ZrPdAl (space group P6_3/mmc), keeping the ZrNiAl lattice / r2SCAN+rVV10 / D(E) averaged from about 0.2 eV below to about 0.2 eV above EF: 0.389 states/eV per atom
Ti4MoCo5 (space group P4/mmm) / MS-B86bl / D(E) averaged from about 0.2 eV below to about 0.2 eV above EF: 0.697 states/eV per atom / degree of spin polarisation around EF: 40.69 % / max. atomic spin moment ms: 1.223 μB
Mo4GeC2Sb (space group P-6m2) / optB88-vdW / D(E) averaged from about 0.2 eV below to about 0.2 eV above EF: 0.590 states/eV per atom
Zr3CuPd2Al3 (space group P-62m) / r²SCAN / D(E) averaged from about 0.2 eV below to about 0.2 eV above EF: 0.473 states/eV per atom
4H-Ag (space group P6_3/mmc), uniaxial strain ∥ [11-20]: +2.4%, transverse dimensions constant / WC / D(E) averaged from about 0.2 eV below to about 0.2 eV above EF: 0.284 states/eV per atom / ⟨vF⟩: 13.34 10⁵ m/s
Co2B (space group I4/mcm), +0.8% (001) biaxial strain / optB88-vdW / D(E) averaged from about 0.2 eV below to about 0.2 eV above EF: 1.092 states/eV per atom / degree of spin polarisation around EF: -50.46 % / max. atomic spin moment ms: 0.936 μB [experiment: unstrained Co2B (I4/mcm): ordered moment = 0.81 μB (single crystal, for Co, magnetometry)]
Si4GeSn3 (space group Pmm2), at 0.5 GPa / rev-vdW-DF2 / D(E) averaged from about 0.2 eV below to about 0.2 eV above EF: 0.042 states/eV per atom
Cu2Sb (space group P6_3/mmc) / DFT-LDA / D(E) averaged from about 0.2 eV below to about 0.2 eV above EF: 0.329 states/eV per atom